Simulation summary

We ran MS0 on ordered Sc₀.₅Al₀.₅N (P4̄m2) (pressure: 4 GPa) and found that its computed minimum direct band gap is 3.407 eV.
When SrGeSeO₆ (P312) is calculated with GW (G0W0@r²SCAN), the computed minimum direct band gap is 5.757 eV.
We ran r²SCAN on wurtzite beryllium sulfide (biaxially strained by -1.5% in the (112̄0) plane) and found that its computed minimum direct band gap is 5.564 eV.
We ran M06-HF on In₂AlN₃ (indium aluminum nitride) (P3m1) (biaxially strained by -2% in the (0001) plane) and found that its computed minimum direct band gap is 7.564 eV.
We ran HSE on Mg₄Se₃O (P4̄3m) and found that its computed minimum direct band gap is 2.210 eV.
We ran WC on antiperovskite Ca3NBi (Pm-3m) (at 2 GPa) and found that its computed minimum direct band gap is 0.278 eV.
Experiment gives MgSiAs2 (I-42d) a band gap of 1.83 eV. We ran RS-DDH on chalcopyrite MgSiAs2 (I-42d) and found that its computed minimum direct band gap is 1.816 eV.
We ran HSE on TlCaSbBr₂Cl₄ (C2) (uniaxial [001] strain of -3%) and found that its computed minimum direct band gap is 3.893 eV.
We ran PBEsol0 on LaScIn₂O₆ (lanthanum scandium indium oxide) (R3̄) ([112̄0] axis strained by +1.6%, remaining dimensions unchanged) and found that its computed minimum direct band gap is 5.054 eV.
When molybdenum dinitride (P6₃/mmc) (pressure: 7.5 GPa) is calculated with r²SCAN, the computed minimum direct band gap is 1.375 eV.
When Sc₃Al₂GaN₆ (scandium aluminum gallium nitride) (P3m1) is calculated with HISS, the computed minimum direct band gap is 4.802 eV and the hole effective mass (harmonic mean over directions) is 0.724 m₀.
We ran revTPSS on Ga2SbP (I-42d) and found that its computed minimum direct band gap is 0.945 eV.
We ran HISS on ZnAg₂GeSe₂Te₂ (C2) and found that its computed minimum direct band gap is 0.999 eV and its hole effective mass (harmonic mean over directions) is 0.262 m₀.
We ran r²SCAN+D3(BJ) on RbZnSb (rubidium zinc antimonide) (P6̄m2) and found that its computed minimum direct band gap is 0.836 eV.
We ran HSE on ordered In₀.₅Al₀.₅P₀.₂₅As₀.₇₅ (R3m) and found that its computed minimum direct band gap is 1.271 eV.
Experimentally, unstrained ZnSe0.5Te0.5 (alloy, F-43m) has a band gap of 2.12 eV. We ran TASK on Zn2SeTe (P-4m2) (+1.5% uniaxial strain along [001]) and found that its computed minimum direct band gap is 2.300 eV.
We ran mBJ on ZnGa₆SnN₈ (zinc gallium tin nitride) (P4̄2m) (constrained to the ZnAl₆SnN₈ lattice) and found that its computed minimum direct band gap is 2.120 eV.
When B3P2Sb (Imm2) is calculated with HSE, the computed minimum direct band gap is 1.439 eV.
When Na₂HfAs₂ (sodium hafnium arsenide) (P3̄m1) is calculated with HSE, the computed minimum direct band gap is 1.002 eV.
We ran DD-RSH-CAM on InGe₂NbO₈ (I4̄m2) and found that its computed minimum direct band gap is 5.929 eV.
We ran HSEsol+SOC on Cs₃TeO₄F (P4̄3m) (biaxially strained by +1.5% in the (111) plane) and found that its computed minimum direct band gap is 4.938 eV.
When strontium carbide (C2/m) (constrained to the CaC₂ lattice) is calculated with GW (G0W0@r²SCAN), the computed minimum direct band gap is 3.993 eV.
When Na₂CaCl₄ (sodium calcium chloride) (C2/m) is calculated with DD-RSH-CAM, the computed minimum direct band gap is 8.859 eV.
When ordered AlP₀.₇₅As₀.₂₅ (P4̄m2) (biaxially strained by +2% in the (001) plane) is calculated with HSE, the computed minimum direct band gap is 2.023 eV, the elastic strain energy is 6.720 meV atom⁻¹ and the mean in-plane stress (negative in compression) is 2.540 GPa.